{"formula": "B3N2P", "sg": "Amm2", "xc": "r2SCAN+D3(BJ)", "remark": "doubtful", "hole mass (harmonic mean over directions) [m_e]": 0.468}
{"formula": "Ge2Pb3Se5", "sg": "R-3m", "xc": "DFT-LDA", "volume [Å³/atom]": 25}
{"formula": "GeBiSbTe4", "case": "sheet, -1% uniaxial strain in its plane, at right angles to a shortest lattice vector", "xc": "PET-OMat-S (machine-learned potential)", "energy relative to the unstrained cell [meV/atom]": 0.324, "uniaxial stress, positive in tension [N/m]": -0.478}
{"formula": "CdS3Zn2", "sg": "R3", "xc": "HSE06@PBE", "calculated band gap [eV]": 2.6}
{"formula": "Ni", "sg": "Fm-3m", "xc": "RPBE", "elastic Debye temperature [K]": 478.4, "experimental value": "Debye temperature 450 K (fcc)"}
{"formula": "NaSb", "sg": "P4/mmm", "xc": "rSCAN", "remark": "doubtful", "density of states within about 0.2 eV of the Fermi level [states/eV per atom]": 0.310}
{"formula": "WC-type NNb", "case": "pressurized to 12 GPa", "xc": "DFT (PBE)", "density of states within about 0.2 eV of the Fermi level [states/eV per atom]": 0.115}
{"formula": "CuGa8Sc2", "sg": "P4/mmm", "case": "lattice fixed to that of Lu2CuGa8", "xc": "DFT (r2SCAN)", "mean distance to the nearest neighbour [Å]": 2.723, "mean distance from the Sc site to its 13 nearest neighbours [Å]": 2.976}
{"formula": "CrB-type AlHf", "xc": "PET-OMAD-S (machine-learned potential)", "lowest optical phonon at the zone centre (negative if imaginary) [cm⁻¹]": 103.8}
{"formula": "BaCaO6Ti2", "sg": "Amm2", "xc": "DFT (PBEsol)", "hole mass (harmonic mean over directions) [m_e]": 1.221}
{"formula": "HfO8Zr3", "sg": "Pmm2", "case": "uniaxial [001] strain of +3%, laterally clamped", "xc": "DFT (PBEsol)", "mean electron effective mass [m_e]": 0.85}
{"formula": "Cu2S", "sg": "P43212", "case": "+0.5% uniaxial strain along [110]", "xc": "PBE0", "calculated smallest direct gap [eV]": 2.573, "experimental value": "Cu2S (γ (chalcocite), P21/c): smallest direct gap 1.83 eV (film, 300 K, transmission and reflection)"}
{"formula": "NbO8ScSr4", "sg": "C2/m", "xc": "DFT (PBE)", "volume [Å³/atom]": 15}
{"formula": "Hf2O8TaTi", "sg": "Pmm2", "xc": "DFT (r2SCAN)", "remark": "doubtful", "density of states within about 0.4 eV of the Fermi level [states/eV per atom]": 0.230, "spin polarisation near the Fermi level [%]": 78.27}
{"formula": "O3SrTi", "sg": "Amm2", "xc": "DFT (PBE)", "mean electronic relative permittivity": 6.099, "long-wavelength refractive index (mean over directions)": 2.470, "experimental value": "O3SrTi (Pm-3m): refractive index 2.409 (single crystal, at 589 nm, Verneuil boule); O3SrTi (cubic perovskite, Pm-3m): electronic permittivity 5.1 (single crystal, ellipsometry)"}
{"formula": "C4MoTa2W", "sg": "Amm2", "case": "biaxial ε∥ = -1.5%, (010) plane", "xc": "DFT (PBEsol)", "density of states within about 0.2 eV of the Fermi level [states/eV per atom]": 0.610, "energy relative to the unstrained cell [meV/atom]": 11.84, "mean in-plane stress, positive in tension [GPa]": -11.99}